Calculated properties

compound  space group  functional  result  expt.
FeCo7  P-6m2  r²SCAN  largest atomic moment 2.87 μB; magnetisation 2.03 T; size of the spin polarisation at Fermi level 71 %; lead of parallel spins over the best other order 139 meV per magnetic atom  -
CrSiTe3  R-3  r2SCAN+rVV10  exfoliation energy 17.4 meV/Å²  -
2H-AgGaO2  -  r²SCAN  volume 12.0 Å³ per atom  AgGaO2 (Pna21): volume = 13.59 Å³/atom (293 K, diffraction)
spinel ZnGa2O4  Fd-3m  TASK  calculated excess of the least direct gap over the band gap in TASK 0.17 eV  -
SmZnPO  R-3m  r2SCAN+rVV10  energy of formation -2.09 eV per atom  -
ordered Cd0.5Zn0.5Te0.75Se0.25  C2  r²SCAN  energy of formation -0.62 eV per atom  -
SrCa2V2O8  R-3  r2SCAN+U  energy of formation -3.05 eV per atom  -
Ga2AlAsSe3  Cm  r²SCAN  shear modulus 28 GPa; Young's modulus 69 GPa  -